Y2InGe2 (P4/mbm) / DFT-PBE / formation energy -0.73 eV/atom
AgAuS (Cmme) / DFT (r2SCAN) / net magnetic moment 0.00 μB/atom
K2WTcO6 (Fm-3m) / r2SCAN+U / density 6.26 g/cm³
LiMoF4 (P2/c) / r2SCAN+U / computed least direct gap 4.75 eV
KPbAlO4 (I-4) / DFT-PBE / computed band gap 1.83 eV
BaCaMn4As4 (P4/mmm) / DFT (r2SCAN) / density 5.28 g/cm³ / energy above competing phases 49 meV/atom / cohesive energy 3.76 eV/atom
Li2V(PO4)F2 (C2) / DFT (r2SCAN) / computed least direct gap 1.01 eV
Au2ThCl6 (Ibam) / hybrid DFT (HSE06) / computed least direct gap 3.29 eV
Nd2SnO2 (I4/mmm) / DFT (r2SCAN) / density 6.44 g/cm³ / states at Fermi level 0.335 per eV per atom
Ta3V2Ge3B (P6_3/mcm) / DFT-PBE / computed band gap 0.00 eV
Mn2Co4GaSi (P4/mmm) / DFT (r2SCAN) / formation energy -0.37 eV/atom
Ba4P2S (I-42d) / hybrid DFT (HSE06) / computed band gap 1.90 eV
Re3SiAs6 (Fmm2) / r2SCAN+rVV10 / shear modulus 128 GPa / Young's modulus 312 GPa
LaSc(BO3)2 (P-31c) / DFT-PBE / density 4.14 g/cm³ / cohesive energy 7.00 eV/atom
K3SbS4 (I-43m) / r2SCAN+rVV10 / formation energy -1.07 eV/atom
Be2(CO3)F2 (Pba2) / hybrid DFT (HSE06) / computed band gap 8.22 eV
BaGd2O4 (Fd-3m) / DFT (r2SCAN) / volume 18.3 Å³/atom
Na5LiO3 (Cm) / DFT-PBE / net magnetic moment 0.00 μB/atom
NaV3(SO4)2(OH)6 (R-3m) / r2SCAN+U (remark: the magnetic order is undecided) / net magnetic moment 0.23 μB/atom
KAuSe2 (P4/mbm) / DFT (r2SCAN) / volume 27.9 Å³/atom; vs experimental value: volume = 27.16 Å³/atom (diffraction)
CaEr2Se4 (P2/m) / r2SCAN+rVV10 (remark: 4f moments left out) / net magnetic moment 0.00 μB/atom
WNi4Os3 (P-6m2) / DFT (r2SCAN) / net magnetic moment 0.25 μB/atom
Mo3Hg (Pm-3n) / DFT (r2SCAN) / net magnetic moment 0.00 μB/atom
U9B2N9 (C2/m) / DFT (r2SCAN) / volume 13.9 Å³/atom